Simulation summary

Crystal & Symmetry & Case & Functional & Result & expt. \\
\hline
h-NSc & No. 194 & O_N, 1 of 16 replaced & r2SCAN & lattice parameter along the a axis 3.708 Å; length of lattice vector c 4.485 Å; average of the 5 shortest interatomic distances from the doping site 2.217 Å; relative change in volume per atom -0.311 % & - \\
B₄C₂La & No. 38 & - & PBE & lattice parameter along the a axis 3.963 Å; cell length b 6.005 Å; length of lattice vector c 5.676 Å & - \\
phenacite-type Ge₃N₄ & - & Si_Ge, 1 of 12 replaced & PBE & lattice parameter along the a axis 8.078 Å; length of lattice vector c 3.095 Å; average of the 4 shortest interatomic distances from the doping site 1.760 Å; relative change in volume per atom -1.496 % & - \\
MnCoP & Pnma & - & PBEsol & lattice parameter along the a axis 5.772 Å; cell length b 3.413 Å; length of lattice vector c 6.596 Å; crystal density 7.403 g/cc; mean nearest-neighbour (NN) spacing 2.230 Å; shortest interatomic contact 2.158 Å & a = 5.937, b = 3.5, c = 6.716 Å (diffraction, on the paper's own axes) \\
HfZrO4 & P-4m2 & Si substituting for Zr, 1 in 4 & PBE & lattice parameter along the a axis 3.600 Å; length of lattice vector c 5.111 Å; average of the 4 shortest interatomic distances from the doping site 1.704 Å; relative change in volume per atom -3.396 % & - \\
Cu₂O & No. 134 & (001) biaxial strain, ε∥ = -1.5% & PBEsol & lattice parameter along the a axis 4.169 Å; length of lattice vector c 4.316 Å & - \\
Al₅As₆Ga & No. 156 & In_Al (site 4 of 5), 1 of 15 replaced & PBE & lattice parameter along the a axis 4.076 Å; length of lattice vector c 19.96 Å; average of the 4 shortest interatomic distances from the doping site 2.634 Å; relative change in volume per atom 1.184 % & - \\
B27 SiTi & - & Ta_Ti, dopant: Ta, 12.5% & PBE & lattice parameter along the a axis 6.523 Å; cell length b 3.657 Å; length of lattice vector c 5.014 Å; average of the 7 shortest interatomic distances from the doping site 2.649 Å; relative change in volume per atom 0.279 % & - \\
rhombohedral Al₄C₃ & - & B_C (4-fold site), biaxial ε∥ = -1.5% on (0001), doping level 1/12 & PBEsol & lattice parameter along the a axis 3.289 Å; length of lattice vector c 25.40 Å; average of the 4 shortest interatomic distances from the doping site 1.995 Å; relative change in volume per atom 1.222 % & - \\
CeAgSb2 & P4/nmm & - & PBEsol & lattice parameter along the a axis 4.351 Å; length of lattice vector c 10.18 Å; crystal density 8.473 g/cc; mean nearest-neighbour (NN) spacing 2.993 Å; shortest interatomic contact 2.857 Å & a = 4.363, c = 10.699 Å (tetragonal ZrCuSi2 type) \\
Hg & Im-3m & - & PBE & lattice parameter along the a axis 3.888 Å; crystal density 11.34 g/cc; mean nearest-neighbour (NN) spacing 3.367 Å; shortest interatomic contact 3.367 Å & Hg (solid, R-3m): density = 14.19 g/cm³ \\
GeSi₉ & No. 82 & Al_Ge, 1 of 4 replaced & r2SCAN & lattice parameter along the a axis 8.647 Å; length of lattice vector c 5.462 Å; average of the 4 shortest interatomic distances from the doping site 2.432 Å; relative change in volume per atom 0.381 % & - \\
Bi4Sb2Te9 & - & sheet & r2SCAN & lattice parameter along the a axis 4.362 Å; cell length b 11.57 Å; thickness d from the bottommost to the topmost atom 7.562 Å & - \\
Ge₃O₈Si & No. 47 & Ga_Ge (site 3 of 3), 1 of 12 replaced & r2SCAN & lattice parameter along the a axis 2.831 Å; cell length b 6.170 Å; length of lattice vector c 6.189 Å; average of the 6 shortest interatomic distances from the doping site 1.923 Å; relative change in volume per atom 0.625 % & - \\
Be5CdO6 & Cm & - & LDA & lattice parameter along the a axis 9.926 Å; cell length b 2.741 Å; length of lattice vector c 7.615 Å & - \\
La3Ag4Sn4 & C2/m & - & PBEsol & lattice parameter along the a axis 8.707 Å; cell length b 15.56 Å; length of lattice vector c 4.702 Å & - \\